DFT results

- B19 IrW [Pmma, no. 51]: PBEsol + SOC plasma energy 6.0 eV, root mean square Fermi speed 0.58 ×10⁶ m/s, states of both spins at Fermi level 0.60 per eV per atom, electron phonon coupling lambda 0.41, transport electron phonon coupling 0.41, phonon energy below which half of the transport coupling lies 19 meV
- AlLa3 [Pm-3m, no. 221]: r2SCAN plasma energy 4.2 eV, root mean square Fermi speed 0.35 ×10⁶ m/s, states of both spins at Fermi level 1.69 per eV per atom, electron phonon coupling lambda 2.90, transport electron phonon coupling 2.67, phonon energy below which half of the transport coupling lies 6.2 meV [experiment: electron–phonon coupling constant 0.88 (single crystal, by McMillan's formula, McMillan equation)]
- dinickel silicide (Ni2Si) [P-62m, no. 189]: r2SCAN plasma energy 4.1 eV, root mean square Fermi speed 0.47 ×10⁶ m/s, states of both spins at Fermi level 0.30 per eV per atom, electron phonon coupling lambda 0.21, transport electron phonon coupling 0.22, phonon energy below which half of the transport coupling lies 20 meV [experiment: Ni2Si (Pnma): plasma energy 2.4 eV (optical)]
- Zr3Cu2Zn [Fd-3m]: r2SCAN plasma energy 2.4 eV, root mean square Fermi speed 0.21 ×10⁶ m/s, coupling weighted logarithmic mean phonon energy 10 meV, coupling weighted root mean square phonon energy 13 meV, lambda times mean square phonon energy 170 meV², phonon energy below which half of lambda lies 10 meV
- AuPdYSi2 [I-4m2, no. 119]: PBEsol + SOC plasma energy 5.3 eV, root mean square Fermi speed 0.78 ×10⁶ m/s, states of both spins at Fermi level 0.31 per eV per atom, electron phonon coupling lambda 0.32, transport electron phonon coupling 0.33, phonon energy below which half of the transport coupling lies 14 meV
- RhRuTaMg [F-43m, no. 216]: r2SCAN plasma energy 1.7 eV, root mean square Fermi speed 0.46 ×10⁶ m/s, states of both spins at Fermi level 0.08 per eV per atom, electron phonon coupling lambda 0.04, transport electron phonon coupling 0.04, phonon energy below which half of the transport coupling lies 20 meV
- Lu5In3O [I4/mcm]: r2SCAN plasma energy 1.6 eV, root mean square Fermi speed 0.38 ×10⁶ m/s, coupling weighted logarithmic mean phonon energy 12 meV, coupling weighted root mean square phonon energy 18 meV, lambda times mean square phonon energy 38 meV², phonon energy below which half of lambda lies 12 meV
- Au3Sc [Pmmn, no. 59]: PBEsol + SOC plasma energy 4.2 eV, root mean square Fermi speed 0.55 ×10⁶ m/s, coupling weighted logarithmic mean phonon energy 10 meV, coupling weighted root mean square phonon energy 14 meV, lambda times mean square phonon energy 58 meV², phonon energy below which half of lambda lies 9.4 meV
- Ir2La3B2N3 [I4/mmm, no. 139]: r2SCAN plasma energy 3.2 eV, root mean square Fermi speed 0.50 ×10⁶ m/s, states of both spins at Fermi level 0.24 per eV per atom, electron phonon coupling lambda 0.45, transport electron phonon coupling 0.41, phonon energy below which half of the transport coupling lies 21 meV
- CdI2-type rhodium ditelluride: PBEsol + SOC plasma energy 5.2 eV, root mean square Fermi speed 0.67 ×10⁶ m/s, coupling weighted logarithmic mean phonon energy 10 meV, coupling weighted root mean square phonon energy 14 meV, lambda times mean square phonon energy 110 meV², phonon energy below which half of lambda lies 9.7 meV
- ZnPt2PdSc4 [R-3m, no. 166]: PBEsol + SOC plasma energy 3.9 eV, root mean square Fermi speed 0.42 ×10⁶ m/s, states of both spins at Fermi level 0.59 per eV per atom, electron phonon coupling lambda 0.54, transport electron phonon coupling 0.56, phonon energy below which half of the transport coupling lies 6.6 meV
- Ir2Hf2La [I4/mmm, no. 139]: PBEsol + SOC plasma energy (a) 3.7 eV, plasma energy (c) 2.9 eV
- Au2Mg2Ba [I4/mmm, no. 139]: r2SCAN plasma energy 4.7 eV, root mean square Fermi speed 0.72 ×10⁶ m/s, coupling weighted logarithmic mean phonon energy 9.0 meV, coupling weighted root mean square phonon energy 14 meV, lambda times mean square phonon energy 57 meV², phonon energy below which half of lambda lies 8.0 meV
- InPdMg2 [P4/mmm, no. 123]: r2SCAN plasma energy (a) 7.1 eV, plasma energy (c) 7.1 eV
- W3Ta [P2/m, no. 10]: PBEsol + SOC plasma energy 6.2 eV, root mean square Fermi speed 0.82 ×10⁶ m/s, states of both spins at Fermi level 0.36 per eV per atom, electron phonon coupling lambda 0.16, transport electron phonon coupling 0.17, phonon energy below which half of the transport coupling lies 20 meV
- ordered W0.75Mo0.25 [Immm, no. 71]: PBEsol + SOC plasma energy (a) 7.1 eV, plasma energy (b) 7.1 eV, plasma energy (c) 7.1 eV